Computed values

DFT-PBEsol predicts that a neutral C vacancy (site 2 of 2) in Ti3Hf2C2N3 [R3m] (40-atom cell, from the pure elements) has a ΔEf of 1.3 eV.

DFT-PBE predicts that a neutral sulfur vacancy (V_S) (site 1 of 5) in ordered Mg₀.₄Zn₀.₆S [Cm] (30-atom supercell, elemental reference states) has a ΔEf of 3.7 eV.

DFT-r2SCAN gives Na₄Pd₃AuPb₄ [C222] an electronic density of states near the Fermi level (within about 0.4 eV) of 0.346 states/eV per atom.

SCAN gives an iridium-for-ruthenium substitution (Ir_Ru) in RuNiAl₂ [P4/mmm] (1 out of 8) an electronic density of states near the Fermi level (within about 0.4 eV) of 0.308 states/eV per atom.

PBE+D3(BJ) gives InGaNAs (11-20) [R3m] (thickness t = 3.7 Å) a calculated minimum direct band gap of 1.500 eV.

DFT-PBEsol predicts that spinel magnesium gallium oxide has an enthalpy of formation of -2.2 eV/atom.

Measurements on bulk GeI2 (P-3m1) find a band gap of 2.59 eV (optical measurement). HSE06@PBE gives a sheet of CdI2-type GeI2 [P-3m1] (2 layers) a calculated minimum direct band gap of 2.917 eV.

DFT (LDA) gives an ultrathin sheet of ZnPS₃ [C2/m] (1-layer) an effective mass of electrons of 0.25 m₀.

Experimentally, CdTe (cubic, F-43m) has an electron affinity of 4.28 eV. DFT-PBEsol predicts that hexagonal cadmium(II) telluride (10-10) [P6₃mc] (thickness t = 7.9 Å) has a CBM depth below vacuum of 3.9 eV.

DFT-PBEsol gives an oxygen-for-nitrogen substitution (O_N) (site 2 of 3) in Ti₃NbCN₃ [R3m] (doped with 8.33% oxygen) an electronic density of states near the Fermi level (within about 0.4 eV) of 0.401 states/eV per atom.

HSE06@PBE predicts that an ultrathin sheet of ordered W₀.₂₅Mo₀.₇₅S₂ [Cm] (1-layer) has a calculated bandgap energy of 2.3 eV.

DFT-r2SCAN predicts that NbSiC₂ [P3m1] has a unit-cell edge length a of 3.211 angstrom and a unit-cell parameter c of 10.97 angstrom.